DFT results

crystal & symmetry & theory & result & lab value \\
\hline
NaAu(IO₃)₄ & P1 & DFT-r2SCAN & mean atomic volume 15.7 Å³/atom & volume = 15.52 Å³/atom (293 K, diffraction) \\
Rb₃La₂PuO₆ & C2/m & r2SCAN shifted to the HSE06 gap & n_∞ 1.90; ε_inf 3.62; n(589 nm) 1.97; zero-frequency electronic birefringence Δn(0) 0.116; birefringence Δn at 589 nm 0.145; direct optical absorption onset E_onset at 1 μm⁻¹ 2.54 eV & - \\
BiInSn₂Se₅ & Cmc2₁ & r2SCAN+rVV10 & number of electrons in occupied 5s states per Sn atom 1.9; occupied Sn 5s band center relative to the valence band maximum -5.63 eV; number of electrons in occupied 5p states per Sn atom 1.7; number of electrons in occupied 4p states per Se atom 4.5; occupied Se 4p band center relative to the valence band maximum -2.48 eV & - \\
ScAg₄Sn & P6/mmm & DFT-r2SCAN & Sc 3d projected DOS at the Fermi level (states/eV per Sc atom) 0.89; Ag 4d projected DOS at the Fermi level (states/eV per Ag atom) 0.049; Sn 5s projected DOS at the Fermi level (states/eV per Sn atom) 0.028; Sn 5p projected DOS at the Fermi level (states/eV per Sn atom) 0.31 & - \\
TmNiSn & Pnma & DFT-r2SCAN & average net Bader charge per Tm atom 1.56 e; average net Bader charge per Ni atom -0.88 e; average net Bader charge per Sn atom -0.69 e & - \\
Sr₂MgPd₂ & C2/m & DFT-r2SCAN & average QTAIM atomic volume of Sr 21.8 Å^3; average QTAIM atomic volume of Mg 9.3 Å^3; average QTAIM atomic volume of Pd 39.2 Å^3 & - \\
Ba2ZnGeO & P21/m & r2SCAN+rVV10 & closest Zn–O contact distance 2.01 angstrom; closest Zn–Ge contact distance 2.46 angstrom; closest Ba–O contact distance 2.61 angstrom & - \\
GdCo₁₂B₆ & R-3m & DFT-r2SCAN & size of the B NMR quadrupolar coupling C_Q 0.699 MHz; B NQR frequency ν_NQR (highest line) 0.374 MHz & - \\
Sc₆Mg₂Co & Amm2 & DFT-r2SCAN & calculated E_g 0.00 eV & - \\
HfFeAl₅ & P4/mmm & DFT-r2SCAN & closest Fe–Al contact distance 2.42 angstrom; shortest Al–Al distance 2.60 angstrom; closest Hf–Al contact distance 2.89 angstrom & - \\
MgTi & Cmme & DFT-r2SCAN & free-carrier plasma frequency 3.47 eV; RMS Fermi velocity 4.31 ×10⁵ m/s; figure of merit ρ_0λ 20.9 ×10⁻¹⁶ Ω m²; plasma frequency along the direction where it is lowest 2.56 eV; plasma frequency along the direction where it is highest 3.94 eV; ρ_0λ along the best axis 15.4 ×10⁻¹⁶ Ω m² & - \\
AlTaO₄ & Cmmm & DFT-HSE06 & calculated E_g^dir 3.49 eV; calculated E_gap with SO coupling 3.50 eV; calculated lowest direct energy gap with spin–orbit effects 3.50 eV & - \\
Pd2AgAs & Cmcm & DFT-r2SCAN & average interband contribution to Im(ε) in the 800–2500 nm range 38 & - \\
Hf₂TiPd₄Sb₄ & I-42m & DFT-r2SCAN & bulk modulus B 116 GPa & - \\
Ba₂CuMgCr₂F₁₄ & C2/c & r2SCAN+U & spacing between the uppermost valence band and the next one of like spin 0.00 eV; absolute energy difference between the majority- and minority-spin VBMs 0.96 eV & - \\
Ti₄RhC₂Se & P-6m2 & DFT-r2SCAN & Re(ε) at 633 nm 5.7; dielectric loss factor ε″ at 633 nm wavelength 17 & - \\
Y₃Sb₂Se & P-3m1 & r2SCAN+rVV10 & mean atomic volume 27.6 Å³/atom & - \\
EuCuSb & P6₃/mmc & DFT-r2SCAN & volume magnetization μ_0M 1.10 T; spin polarisation at the Fermi level 95 % & saturation moment per atom = 2.167 μB (hexagonal ABC-type layered, single crystal, 2 K, magnetisation) \\
CrMnRuGe & F-43m & r2SCAN + SOC & orbital moment of Mn for a-axis magnetisation 0.014 μB; orbital moment of Ru for a-axis magnetisation -0.027 μB & - \\
MnPd9Sb2 & P4/mmm & DFT-r2SCAN & number of electrons in occupied 5p states per Sb atom 3.0; centroid of the occupied Sb 5p PDOS (E_F = 0) -4.96 eV & - \\
Y₈Ge₅Se & I-4 & DFT-r2SCAN & shear elastic modulus 35.9 GPa; Young's modulus 92.1 GPa; Poisson's ratio (μ) 0.28; crystallographic density D_x 5.58 g cm⁻³; bulk modulus (K) 71.0 GPa; universal anisotropy index (5G_V/G_R + K_V/K_R − 6) 0.20 & - \\
LaAgAu₄ & F-43m & DFT-r2SCAN & shortest Au–Au distance 2.77 angstrom; closest Ag–Au contact distance 3.27 angstrom; closest La–Au contact distance 3.27 angstrom & - \\
Sc₆Ir₅Ga & Immm & DFT-r2SCAN & free-carrier plasma frequency 2.61 eV; RMS Fermi velocity 4.77 ×10⁵ m/s; figure of merit ρ_0λ 37.9 ×10⁻¹⁶ Ω m²; plasma frequency along the direction where it is lowest 2.49 eV; plasma frequency along the direction where it is highest 2.83 eV; ρ_0λ along the best axis 36.9 ×10⁻¹⁶ Ω m² & - \\
K₃Mg₂US₆ & C2/m & DFT-r2SCAN & volume magnetization μ_0M 0.041 T & - \\
C5H9ErN2O8 & C2221 & r2SCAN+rVV10 & stiffness coefficient c11 75.8 GPa; stiffness coefficient c12 36.2 GPa; stiffness coefficient c13 31.8 GPa; stiffness coefficient c22 95.9 GPa; stiffness coefficient c23 50.7 GPa; stiffness coefficient c33 49.7 GPa & - \\
Ti₂ON₂ & P1 & DFT-r2SCAN & distance to the convex hull 59 meV atom⁻¹; cohesive energy E_c 6.49 eV per atom; crystallographic density D_x 4.43 g cm⁻³ & - \\
Sc₄GaGeC₂ & P-6m2 & DFT-r2SCAN & bulk modulus B 101 GPa & - \\
Zr2TiTe6 & C2/m & r2SCAN+rVV10 & Zr-site V_zz -4.48 ×10²¹ V/m²; electric field gradient asymmetry η at the zirconium nucleus 0.05; size of the Zr NMR quadrupolar coupling C_Q 19.1 MHz; Zr NQR frequency ν_NQR (highest line) 5.71 MHz; Ti-site V_zz -2.44 ×10²¹ V/m²; electric field gradient asymmetry η at the titanium nucleus 0.08 & - \\
Sc₃MgPd₄ & R-3m & DFT-r2SCAN & average interband contribution to Im(ε) in the 800–2500 nm range 22 & - \\
KLiTlBr₃ & P2₁/m & DFT-HSE06 & calculated E_g^dir 4.43 eV; calculated E_gap with SO coupling 4.19 eV; calculated lowest direct energy gap with spin–orbit effects 4.19 eV & - \\
Ba₃Zn₂Sb₄ & C2/m & r2SCAN+rVV10 & small-sphere absorption in water over the 400–700 nm range 8.2 μm²/μm³; small-sphere absorption in water over the 700–1350 nm range 1.5 μm²/μm³ & - \\
Rb₃YCl₆ & C2/c & DFT-HSE06 & calculated E_g 6.41 eV & - \\